Task: estimate the DFT (r2SCAN) result for tetragonal AgHgO (space group P4/mmm) (pressure: 2.5 GPa).
Answer: average volume per atom 17 Å^3/atom

Q: What does PET-OMat-S (machine-learned potential) give for TaNbC (space group P3m1) (+1.5% biaxial strain in the (10-10) plane)?
A: The average volume per atom is 14 Å^3/atom.

Task: estimate the Stillinger-Weber (force field) result for trigonal Cd$_5$ZnS$_3$Se$_3$ (space group P3m1) ((0001) biaxial strain, ε = -0.5%).
Answer: average volume per atom 25 Å^3/atom

Task: estimate the PBE+D3(BJ) result for orthorhombic CoSnH$_3$ (space group Cmcm).
Answer: average volume per atom 10 Å^3/atom

Task: estimate the DFT (PBEsol) result for Zr2Al3C4 (space group P63/mmc).
Answer: average volume per atom 12 Å^3/atom

Q: What does rVV10 give for tetragonal dimanganese antimonide?
A: The average volume per atom is 17 Å^3/atom.
In the lab, it shows a volume of 18.17 Å³/atom (diffraction).

Task: estimate the MACE-MPA-0 (machine-learned potential) result for orthorhombic PZT 50/50 (space group Pmm2) ((100) biaxial strain, ε = +1%) (remark: doubtful: it relaxed to a cell whose proportions differ from the given one's by over 8%).
Answer: average volume per atom 15 Å^3/atom

Q: What does DFT (LDA) give for monoclinic copper thiophosphate (space group Pm) ((001) biaxial strain, ε = +1.6%)?
A: The average volume per atom is 17 Å^3/atom.
As measured, unstrained Cu3PS4 (Pmn21) has a volume of 17.52 Å³/atom (diffraction).

Task: estimate the PET-MAD-S 1.6 (machine-learned potential) result for rhombohedral CSi$_7$ (space group R3) ((0001) biaxial strain, ε = +1.6%).
Answer: average volume per atom 16 Å^3/atom

Task: estimate the DFT (PBEsol) result for tetragonal ThOs$_2$Ge$_2$ (space group I4/mmm).
Answer: average volume per atom 18 Å^3/atom

Task: estimate the rigid-ion Morse (force field) result for monoclinic SnGeSi$_2$O$_8$ (space group P2/m).
Answer: average volume per atom 9 Å^3/atom

Q: What does SevenNet-l3i5 (machine-learned potential) give for cubic ScPb$_2$SbO$_6$ (space group Fm-3m) ((001) biaxial strain, ε = +1.5%)?
A: The average volume per atom is 14 Å^3/atom.

Task: estimate the EAM (force field) result for orthorhombic TiTaW (space group Imma) (uniaxial [001] strain of -3.6%).
Answer: average volume per atom 18 Å^3/atom

Q: What does MACE-MPA-0 (machine-learned potential) give for MgSnO2 (space group P3m1)?
A: The average volume per atom is 18 Å^3/atom.

Q: What does DFT (PBEsol) give for orthorhombic AgCoO$_4$ (space group Amm2)?
A: The average volume per atom is 10 Å^3/atom.

Task: estimate the MACE-MPA-0 (machine-learned potential) result for tetragonal indium monoselenide (space group I4/mcm) (uniaxial [001] strain of -1%).
Answer: average volume per atom 29 Å^3/atom

Task: estimate the DFT (PBE) result for orthorhombic Au$_2$PbSb$_2$ (space group Cmcm).
Answer: average volume per atom 32 Å^3/atom

Q: What does PET-OMAD-S+D3(BJ) (machine-learned potential) give for rhombohedral Al$_6$ScInN$_8$ (space group R-3m) ((0001) biaxial strain, ε = +2%)?
A: The average volume per atom is 9 Å^3/atom.

Task: estimate the DFT (PBEsol) result for cubic magnesium arsenide (space group Pn-3m).
Answer: average volume per atom 23 Å^3/atom
As measured, Mg3As2 (Pn-3m) has a volume of 22.70 Å³/atom (diffraction).

Q: What does DFT (PBE) give for tetragonal molybdenum dioxide (space group I4$_1$md)?
A: The average volume per atom is 11 Å^3/atom.
When MoO2 (P21/c) is measured, the volume is 10.83 Å³/atom (diffraction).

Q: What does DFT (r2SCAN) give for tetragonal Fe$_4$RhCo$_3$ (space group P4/mmm) (pressure: 9 GPa)?
A: The average volume per atom is 12 Å^3/atom.

Q: What does DFT (PBEsol) give for trigonal Na$_2$AgI$_3$ (space group P-3m1) ((0001) biaxial strain, ε = +1.6%)?
A: The average volume per atom is 31 Å^3/atom.

Q: What does PET-OMAD-S (machine-learned potential) give for Ca2NCl (space group R-3m) (-2% uniaxial strain along [0001])?
A: The average volume per atom is 18 Å^3/atom.

Q: What does MACE-MPA-0 (machine-learned potential) give for tetragonal Sr$_2$HfTiO$_6$ (space group I4/m) ((001) biaxial strain, ε = +1.5%)?
A: The average volume per atom is 13 Å^3/atom.